Crystal	Space group	System	Method	V/N [Å³/atom]	experimental value
Sc₄InYN₆	C2/m	-	r2SCAN+D3(BJ)+SOC	12.0	-
ordered MgGe₀.₅Sn₀.₅	I4/mmm	-	r2SCAN+D3(BJ)	20.6	-
Hf₂SiN	P6₃/mmc	-	HSE	14.7	-
VRuF₆	R3̄	-	GGA-PBEsol	12.3	-
LuScB₂O₆	R3̄	+0.5% uniaxial strain parallel to [0001]	CAM-B3LYP	10.7	-
Sb₄AlN₅	R3m	-	r²SCAN	19.1	-
Ag₂ZrTeO₆	R3	-	GGA-PBEsol	13.7	-
ordered Ga₀.₇₅Al₀.₂₅P₀.₂₅As₀.₇₅	Amm2	+1.5% biaxial strain parallel to (001)	PET-OMAD-S+D3(BJ) (machine-learned potential)	21.7	-
NbNiCu2	P4mm	-	r2SCAN-L	13.1	-
Cs₂RbInF₆	R3̄	-	vdW-DF	22.2	-
CsK2I3	P-3m1	-	PET-OMAD-S+D3(BJ) (machine-learned potential)	43.4	-
KTaO₃	Pm3̄m	-	r2SCAN+D3(BJ)-ATM	12.6	volume 12.69 Å³/atom (298 K, diffraction)
Ge₅Si	P3̄m1	-	r²SCAN	22.3	-
gamma′-Pt₃Al	-	-	LDA	14.2	-
ZnPb₂SnTe₄	P2/m	-	HSE	31.0	-
AgCu₂PS₄	I4̄2m	-	optPBE-vdW	19.2	-